| Crystal | Symmetry | System | experiment | Functional | Remark | Result |
|---|---|---|---|---|---|---|
| ω-Nb | - | - | Nb (Im-3m): volume 18.56 Å³/atom (diffraction) | HSE03 | - | volume 18.2 Å³ per atom |
| Cs2FeCdC6N6 | Fm-3m, No. 225 | P = 2 GPa | - | DFT-PBEsol | - | volume 18.4 Å³ per atom |
| HgZn4SeTe4 | Cm, No. 8 | - | - | DFT-HSE06 | without LO-TO splitting | highest zone-center phonon 204 cm⁻¹ |
| SrZnC2O6 | R-3, No. 148 | under biaxial strain of +0.75% in the (10-10) plane | - | DD-PBE0 | - | calculated smallest direct gap 8.718 eV |